Calculated properties

DFT (r2SCAN) run on HfTiSi2O8 [Cmmm], 1 + 1 superlattice finished: CBM effective mass = 0.85 m0
DFT (PBE) run on AlGaN4Sc2 [P4/mmm], 1 + 1 superlattice finished: formation energy from the elements = -1.1 eV/atom
DFT (PBE) run on GePtSiTi [Pm], 1 + 1 superlattice finished: near-Fermi-level density of states (DOS, window half-width ≈ 0.4 eV) = 0.429 states/eV per atom
DFT (PBE) run on AlAs3GaIn2P [P3m1], 3 + 3 superlattice finished: ρ = 4.689 g/cc, avg. NN distance r_NN = 2.516 Å, lattice constant a = 4.171 Å, unit cell dimension c = 41.05 Å, avg. distance from Ga to its 4 NNs = 2.514 Å, avg. distance from Al to its 4 NNs = 2.498 Å
PET-OMat-S (machine-learned potential) run on Al3Ga3As2Sb4 [Pm], 1 + 1 superlattice finished: formation energy from the elements = -0.2 eV/atom
rev-vdW-DF2 run on MoTe2, freestanding sheet, two layers, turned 180°, Te over Te finished: interlayer binding energy E_b of the two sheets = 0.213 J/m^2
HSE06@PBE run on CdMgS3TeZn2 [Pmm2], 2 + 2 superlattice (remark: doubtful: differences from other cells or methods may come from unequal k-meshes, smearings or other settings) finished: computed energy gap = 1.3 eV
DFT (r2SCAN) run on Ba4BiSb [I4mm], 1 + 1 superlattice finished: formation energy from the elements = -1.0 eV/atom
PET-OMat-S (machine-learned potential) run on CsRbAu2Te2 [Pmm2], 1 + 1 superlattice (remark: doubtful: it relaxed to a cell whose proportions differ from the given one's by over 8%) finished: formation energy from the elements = -0.7 eV/atom
LAK run on Se2Ti [I-42d] (remark: doubtful: it includes the strain energy of another functional's geometry) finished: formation energy from the elements = -1.0 eV/atom
DFT (r2SCAN) run on AlCNbW [P63mc] finished: near-Fermi-level density of states (DOS, window half-width ≈ 0.4 eV) = 0.398 states/eV per atom
DFT (PBEsol) run on Al2SbAs [P-4m2], 2 + 2 superlattice finished: formation energy from the elements = -0.2 eV/atom
optB88-vdW run on HfMoN4Zr2 [Cm] finished: formation energy from the elements = -1.6 eV/atom
DFT (PBE) run on C2N2Nb3Ta [Pmm2], 1 + 1 superlattice finished: ρ = 9.698 g/cc, avg. NN distance r_NN = 2.217 Å, lattice constant a = 3.054 Å, b-axis length = 5.455 Å, unit cell dimension c = 5.260 Å, avg. distance from N to its 6 NNs = 2.228 Å
DFT (PBEsol) run on AlBi2O6Sc [R3], 1 + 1 superlattice finished: volume per atom = 12 Å^3/atom
SevenNet-0 (machine-learned potential) run on BaPbSn2O6 [P4/mmm] finished: volume per atom = 14 Å^3/atom
DFT (LDA) run on MoSe2, freestanding sheet, two layers, turned 180°, Se over a hollow finished: electron affinity (EA) = 4.1 eV
WC run on Ti2TaNbCu2Ru2 [Pmmm], 1 + 1 superlattice (remark: doubtful: it includes the strain energy of another functional's geometry) finished: formation energy from the elements = -0.2 eV/atom
PBE0@PBE run on CdHg2S6Zn3 [Cm] finished: computed energy gap = 2.4 eV
PBE+D3(BJ) run on BiBrInP, freestanding sheet, two layers, turned 180°, Bi over Br finished: interlayer binding energy E_b of the two sheets = 0.297 J/m^2
DFT (LDA) run on Ti2SiPb [Pmmm] finished: computed energy gap = 0.0 eV
rev-vdW-DF2 run on S2W, freestanding sheet, two layers, parallel, S over S finished: interlayer binding energy E_b of the two sheets = 0.233 J/m^2
PET-MAD-S 1.6 (machine-learned potential) run on CdHg2S4Zn [Pm], 1 + 1 superlattice finished: VRH shear modulus G = 17.56 GPa, Hill-averaged Young's modulus = 47.99 GPa, maximum zone-centre vibrational frequency of the computational cell = 309.5 1/cm
vdW-DF2 run on SbNbC2 [P63mc] (remark: doubtful: it includes the strain energy of another functional's geometry) finished: formation energy from the elements = 0.6 eV/atom
DFT (PBEsol) run on CdSeTeZn [Pmm2], 1 + 1 superlattice finished: avg. distance from Zn to its 4 NNs = 2.552 Å
PET-OMat-S (machine-learned potential) run on SnNi3 [Pmmn] finished: volume per atom = 13 Å^3/atom; vs lab value: SnNi3 (Fm-3m): volume 13.37 Å³/atom (diffraction)
r2SCAN+D3(BJ) run on Sb2Se2Te, freestanding sheet, two layers, turned 180°, Se over Te finished: lattice constant a = 4.099 Å, avg. NN distance r_NN = 2.870 Å, thickness t measured between outermost atomic centres = 17.09 Å, vertical separation of the two layer centers = 9.955 Å
DFT (PBE) run on FeNiSeTe [P-6m2], 2 + 2 superlattice finished: net magnetization = 0.6 Bohr magnetons per atom
DFT (PBEsol) run on Al2Co2TiW [Imm2], 1 + 1 superlattice finished: computed energy gap = 0.0 eV
DFT (PBE) run on AlAs4Sb3 [Pmm2] finished: near-Fermi-level density of states (DOS, window half-width ≈ 0.4 eV) = 0.262 states/eV per atom
PET-MAD-S 1.6+D3(BJ) (machine-learned potential) run on BiSbSe2Te, freestanding sheet, two layers, turned 180°, Se over Se finished: interlayer binding energy E_b of the two sheets = 0.176 J/m^2
DFT (r2SCAN) run on C3N3Nb4Ta2 [Pm], 1 + 1 superlattice finished: near-Fermi-level density of states (DOS, window half-width ≈ 0.4 eV) = 0.513 states/eV per atom